First-principles data

We ran MACE-MPA-0 (machine-learned potential) on YScBi2O6 (R3) and found that its shear modulus (Hill average) is 44.23 GPa, its Young's modulus (Hill average) is 118.9 GPa, its elastic constant C11 is 212.1 GPa, its elastic constant C12 is 127.4 GPa, its elastic constant C13 is 92.78 GPa and its elastic constant C33 is 140.2 GPa.

We ran DFT-PBE on ordered Sn0.2Si0.8C (R3m) (+0.8% [0001] uniaxial strain) and found that its volume is 12 Å³/atom.

When LaYS3 (P3m1) is calculated with DFT-PBE (remark: without LO-TO splitting), the highest zone-center phonon is 279 cm-1.

When ordered Cd0.5Hg0.5O (P4/mmm) (under uniaxial strain of +2.25% in the [100] direction, other dimensions fixed) is calculated with SevenNet-l3i5 (machine-learned potential), the energy relative to the unstrained cell is 3.407 meV/atom and the uniaxial stress, positive in tension is 3.315 GPa.

We ran PET-MAD-S 1.6 (machine-learned potential) on ordered Cd0.2Hg0.2Zn0.6Se (Imm2) (remark: without LO-TO splitting) and found that its highest zone-center phonon is 226 cm-1.

We ran DFT-PBEsol on Si2Sb2O (Cmc2_1) and found that its formation energy is -0.5 eV/atom.

When Sr2AgAuP2 (P-6m2) is calculated with DFT (LDA), the volume is 22 Å³/atom.

We ran DFT-PBE on γ-TaNO (biaxially strained by +1% in the (001) plane) and found that its calculated band gap is 2.3 eV. Experimentally, unstrained TaNO (C2/m) has a band gap of 2.03 eV (powder, optical).